Task: estimate the r²SCAN result for ordered Cs0.5K0.5NaTe (P21/m, no. 11).
Answer: crystal density 3.452 g/cc and nearest-neighbor distance averaged over all atoms 3.322 Å

Q: What does TM give for MnTi2S4 (C2/m) (at 2 GPa)?
A: The net magnetization is 0.4 μB/atom.

Task: estimate the HSE06+D3 result for GeH3Cl (Cmc21, no. 36) (external pressure of 2 GPa) (remark: without LO-TO splitting).
Answer: highest-frequency Γ mode without LO–TO splitting 2255 1/cm

Task: estimate the r²SCAN result for YUO4 (P4/mmm, no. 123) (remark: doubtful).
Answer: calculated band gap Eg 0.0 eV

Q: What does MACE-MPA-0 (machine-learned potential) give for Hf3Fe4Al (R-3m, no. 166)?
A: The mean atomic volume is 14 Å³/atom.

Task: estimate the r²SCAN result for Mn2SiGe (P21) (+0.8% biaxial strain in the (001) plane).
Answer: net magnetization 1.1 μB/atom
Measurements on unstrained MnSi0.5Ge0.5 (alloy, B20 cubic chiral, P213) find a saturation moment per atom of 0.5 μB (high-field magnetization).

Task: estimate the r²SCAN result for Mn4Ni5 (I4/mmm, no. 139) (remark: not the ground state).
Answer: ΔHf -0.1 eV per atom

Q: What does r2SCAN+D3(BJ) give for C5H5NS3 (P-1, no. 2)?
A: The mean atomic volume is 13 Å³/atom.

Task: estimate the PBEsol result for Fe7Mn (Pmmm, no. 47).
Answer: electronic density of states near the Fermi level (within about 0.2 eV) 1.003 states/eV per atom, near-EF spin polarization 43.03 %, isotropic shear modulus μ (Hill approximation) 110.2 GPa, polycrystalline Young's modulus (Hill) 285.4 GPa, largest on-site spin moment 2.281 μ_B and Poisson's ratio (Voigt–Reuss–Hill average) 0.295

Task: estimate the SevenNet-l3i5+D3(BJ) (machine-learned potential) result for ScLuO3 (R-3c, no. 167).
Answer: ΔHf -3.5 eV per atom

Q: What does optB86b-vdW give for Cs2LiCoI6 (P-3m1, no. 164)?
A: The calculated band gap Eg is 0.8 eV.

Q: What does HSE06 give for TaCoSi (R-3m, no. 166)?
A: The calculated minimum direct band gap is 0.698 eV, the hole effective mass (harmonic mean over directions) is 0.641 m0, the isotropic shear modulus μ (Hill approximation) is 107.7 GPa, the polycrystalline Young's modulus (Hill) is 274.1 GPa, the stiffness matrix element C11 is 329.3 GPa and the stiffness matrix element C12 is 130.0 GPa.

Task: estimate the r²SCAN result for CuMoO4 (P2/c, no. 13).
Answer: mean atomic volume 11 Å³/atom
In the lab, CuMoO4 (P-1) shows a volume of 12.68 Å³/atom (diffraction).

Q: What does PBEsol give for anatase-type ZrO2 (I41/amd)?
A: The ΔHf is -3.5 eV per atom.
Experiment gives ZrO2 (phase not stated) a formation enthalpy of -1101 kJ/mol, or -3.804 eV/atom (298 K).

Task: estimate the PET-OMAD-S (machine-learned potential) result for KCl3 (R-3m).
Answer: stiffness matrix element C11 13.13 GPa, stiffness matrix element C12 10.62 GPa, stiffness matrix element C13 9.88 GPa, stiffness matrix element C33 20.60 GPa and stiffness matrix element C44 -1.05 GPa

Task: estimate the PBEsol result for ordered MgSn0.5Si0.5N2 (I-42m, no. 121).
Answer: mean atomic volume 12 Å³/atom

Task: estimate the HSE06 result for AlMo5 (Cmmm, no. 65).
Answer: Debye temperature from elastic constants 457.2 K

Task: estimate the r²SCAN result for Sr2Rh4NiP3 (P-4m2, no. 115).
Answer: electronic density of states near the Fermi level (within about 0.2 eV) 0.554 states/eV per atom, near-EF spin polarization 2.14 % and largest on-site spin moment 0.599 μ_B

Q: What does r²SCAN give for BaCuSeF (P4/nmm, no. 129) (same cell size and shape as SrCuSeF) (remark: doubtful)?
A: The hole effective mass (harmonic mean over directions) is 0.700 m0.

Task: estimate the MS-PBEl result for HfSi (P63/mmc, no. 194).
Answer: calculated band gap Eg 0.0 eV

Task: estimate the PET-OMat-S (machine-learned potential) result for Nb4W (I4/m, no. 87).
Answer: mean atomic volume 18 Å³/atom

Task: estimate the HSE06 result for CaMgGe (P-62m, no. 189) ([0001] axis strained uniaxially by +0.8%).
Answer: strong-absorption onset (α = 10 μm⁻¹) 1.777 eV, R(589 nm) 59.02 %, RI at 589 nm 6.034, extinction coefficient at 589 nm 3.069, RI at 193 nm 0.997 and extinction coefficient at 193 nm 1.950

Q: What does PET-MAD-S 1.6 (machine-learned potential) give for LaYSn2Sb2O12 (P31m, no. 157) (+2.25% isotropic strain within the (0001) plane)?
A: The strain energy is 12.04 meV per atom and the half-trace of the in-plane stress tensor (compression negative) is 6.141 GPa.

Q: What does CHGNet 0.3.0 (machine-learned potential) give for La2NiHgO6 (R-3, no. 148)?
A: The mean atomic volume is 13 Å³/atom.